{"compound": "Sr3HfTiO7", "space_group": "I4mm, no. 107", "method": "MACE-MPA-0 (machine-learned potential)", "mean atomic volume [A^3/atom]": 14.2}
{"compound": "chalcopyrite MgSiAs2", "space_group": "I-42d", "measured": "band gap 1.83 eV", "method": "HSE06@PBE", "theoretical band gap [eV]": 1.85}
{"compound": "Mn2Fe3Co3", "space_group": "Pmm2, no. 25", "system": "+1.2% strain applied along the [100] axis", "method": "PBEsol", "remark": "doubtful", "distance from Fe to its farthest first-shell neighbor [angstrom]": 2.462, "mean strain normal to the load axis [%]": -0.237}
{"compound": "beta-cristobalite-type GeO2", "space_group": "I-42d", "measured": "GeO2 (rutile structure, P42/mnm): density 6.279 g/cm³ (298 K)", "method": "PBEsol", "D_calc [g/cm3]": 3.599, "unit-cell parameter a [angstrom]": 5.075, "length of lattice vector c [angstrom]": 7.498}
{"compound": "antifluorite Na2Se", "system": "+1% biaxial strain parallel to (110)", "method": "LDA", "remark": "doubtful", "harmonic mean of the directional hole effective masses [m_0]": 0.721}
{"compound": "ordered TaAs0.5P0.5", "space_group": "Imm2, no. 44", "system": "+1.6% biaxial strain parallel to (100)", "method": "PBE", "remark": "doubtful: the k-mesh, or the interpolation on it, may be too coarse", "electronic density of states near the Fermi level (within about 0.2 eV) [states/eV per atom]": 0.134}
{"compound": "MgC6", "space_group": "P6/mmm", "method": "PBE", "D_calc [g/cm3]": 1.295, "avg. NN distance r_NN [angstrom]": 1.814, "unit-cell parameter a [angstrom]": 4.267, "length of lattice vector c [angstrom]": 7.833, "Mg-site bond length averaged over the 18 nearest neighbours [angstrom]": 4.200}
{"compound": "GeSi2O6", "space_group": "C222, no. 21", "system": "-1.2% biaxial strain parallel to (001)", "method": "PBE", "strain energy [meV per atom]": 1.547, "mean in-plane stress (negative in compression) [GPa]": -1.389}
{"compound": "TaNbO5", "space_group": "Pmn21, no. 31", "system": "+1.5% strain applied along the [001] axis", "method": "r2SCAN", "unit-cell parameter a [angstrom]": 3.807, "length of lattice vector b [angstrom]": 3.907, "length of lattice vector c [angstrom]": 13.18, "D_calc [g/cm3]": 5.996, "avg. NN distance r_NN [angstrom]": 1.883, "minimum first-shell coordination distance d_min of O [angstrom]": 1.796}
{"compound": "MgCd3Se4", "space_group": "P3m1", "method": "MACE-MPA-0 (machine-learned potential)", "bulk elastic modulus [GPa]": 41}
{"compound": "Hf2WTiO8", "space_group": "C2/m, no. 12", "system": "+1.6% biaxial strain parallel to (010)", "method": "PET-MAD-S 1.6 (machine-learned potential)", "mean atomic volume [A^3/atom]": 12.0}
{"compound": "AgI", "space_group": "Fm-3m", "measured": "AgI (P63mc): highest zone-centre phonon 112 cm⁻¹ (nanostructure, Raman scattering)", "method": "PET-MAD-S 1.6 (machine-learned potential)", "remark": "without LO-TO splitting", "highest phonon wavenumber at q = 0 (without LO–TO splitting) [cm⁻¹]": 50}